First-principles data

At the DFT (r2SCAN) level, Sc8S4AsSe7 in C2 (far pair) (remark: doubtful: the cell, or its vacuum, may be too small for this result) shows an E(pair) − E(isolated defects) of -0.155 eV. At the r2SCAN+D4 level, In replacing Si (site 1 of 2) in delta′-strontium metasilicate (1 of 8 replaced) shows a cell spin magnetic moment of 1 Bohr magnetons and a maximum local spin moment of 0.704 Bohr magnetons. At the DFT (r2SCAN) level, cubic tungsten dioxide in Fm-3m, no. 225 shows a V/N of 9.8 Å3/atom. Experimentally, WO2 (P21/c) has a volume of 11.09 Å³/atom (diffraction). At the r2SCAN+rVV10 level, Zn replacing Ni in monoclinic hafnium nickel silicide (Hf3NiSi3) in C2/m, no. 12 (1 of 6 replaced) (remark: doubtful: the average over energy may be far from the value at the Fermi level itself, and can even change the other way) shows a DOS near EF (about ±0.4 eV) of 0.390 states/eV per atom. At the optB88-vdW level, a neutral native C interstitial in monoclinic hafnium niobium aluminum carbide (Hf4Nb2Al3C3) in C2/c, no. 15 (24-atom supercell, referenced to the pure elements) (remark: doubtful: it includes the strain energy of another functional's geometry) shows a formation energy of 0.92 eV. According to DFT (r2SCAN), hexagonal Ba2TlPCl2 in P-6m2, no. 187 has an a of 4.498 Å, a c-axis lattice parameter of 11.93 Å, a theoretical density of 4.613 g/cc, an average nearest-neighbor distance ⟨dNN⟩ of 3.214 Å and a shortest nearest-neighbor distance of 3.161 Å. At the DFT (LDA) level, a (010) slab of monoclinic Ni2AuAgSn4 intermetallic in C2/m, no. 12 (8.2 Å thick) shows a DOS near EF (about ±0.2 eV) of 0.672 states/eV per atom. At the rVV10 level, SrY4Se5 in C2/m shows a calculated E_gap of 0.00 eV. According to DFT-PBEsol, a neutral Hg-on-Se antisite defect (next to 3 Cd and 1 Hg) in triclinic lead cadmium mercury selenide (PbCd2Hg2Se5) in P1, no. 1 (30-atom supercell) has an average displacement of first-nearest-neighbor atoms away from the defect site of 0.067 Å and a largest displacement of a host atom of 1.408 Å. At the DFT (r2SCAN) level, a neutral Cd vacancy in MgCdHgTe3 in P-4m2 (24-atom cell) shows an average displacement of first-nearest-neighbor atoms away from the defect site of -0.234 Å and a largest displacement of a host atom of 0.250 Å. According to PET-OMat-S (machine-learned potential), triclinic copper niobium oxide (Cu3Nb2O8) in P-1, no. 2 (remark: not the ground state) has a V/N of 12.1 Å3/atom. According to DFT (r2SCAN), a (110) slab of cubic TiPtCuAl intermetallic in F-43m, no. 216 (10.8 Å thick) has a γ_surf of 1.82 J/m2. According to DFT-PBEsol, tetragonal yttrium palladium telluride (YPd5Te) in P4/mmm, no. 123 has a DOS near EF (about ±0.4 eV) of 0.359 states/eV per atom. At the r2SCAN+SOC level, the (11-20) surface of SrLaAg2Ge2 in P-3m1 (4.5 Å film) shows a work function Φ of 3.19 eV. At the AM05 level, a (100) slab of tetragonal magnesium cadmium zinc sulfide (Mg2CdZn2S5) in I-4m2, no. 119 (7.8 Å thick) (remark: doubtful: it includes the strain energy of another functional's geometry) shows a γ_surf of 0.54 J/m2. According to DFT-PBEsol, tetragonal HfGe2BiO8 in I-4m2, no. 119 has a lowest q = 0 optical phonon frequency ν_opt (minus sign if imaginary) of 99.39 1/cm.